DFT results

* CdHg3Se8Zn4 [R3m]: GGA-PBE (remark: doubtful) c44 16.85 GPa, Poisson's ratio (Voigt–Reuss–Hill average) 0.334, polycrystalline longitudinal elastic wave velocity vl 3.401 km s⁻¹, polycrystalline shear wave velocity 1.697 km s⁻¹, θD from elastic constants 189.3 K
* N3NbTa2 [P-6]: MACE-MPA-0 (machine-learned potential) c44 95.96 GPa
* CaYAsS [P4/mmm]: SevenNet-l3i5 (machine-learned potential) c44 29.68 GPa
* Ba3O2Pb2Sr3 [P-4m2]: SevenNet-l3i5 (machine-learned potential) c44 16.71 GPa, Poisson's ratio (Voigt–Reuss–Hill average) 0.302
* β-MgCl2 [P-3m1]: PBE+D3(BJ) c44 5.03 GPa, Poisson's ratio (Voigt–Reuss–Hill average) 0.256
* Co2Fe2NiPt [P4/mmm]: EAM (force field) c44 120.2 GPa
* Ga2InSb3 [P3m1]: GGA-PBEsol (remark: doubtful) c44 23.03 GPa, Poisson's ratio (Voigt–Reuss–Hill average) 0.293, Vickers hardness HV from an empirical formula 3.473 GPa, polycrystalline longitudinal elastic wave velocity vl 3.743 km s⁻¹, polycrystalline shear wave velocity 2.025 km s⁻¹, θD from elastic constants 215.2 K
* rhombohedral LiNbO3 [R3c]: MACE-MPA-0 (machine-learned potential) c44 32.90 GPa, Poisson's ratio (Voigt–Reuss–Hill average) 0.302, polycrystalline longitudinal elastic wave velocity vl 5.877 km s⁻¹, polycrystalline shear wave velocity 3.131 km s⁻¹, θD from elastic constants 465.8 K [observed: C44 = 59.84 GPa (296 K, ultrasonic velocities), Poisson's ratio = 0.25, longitudinal speed of sound = 6.57 km/s (acoustic velocity for backward Brillouin scattering), transverse speed of sound = 3600 m/s (single crystal, quasi-shear wave, about 5 deg from Z axis in Y-Z plane), Debye temperature = 503 K]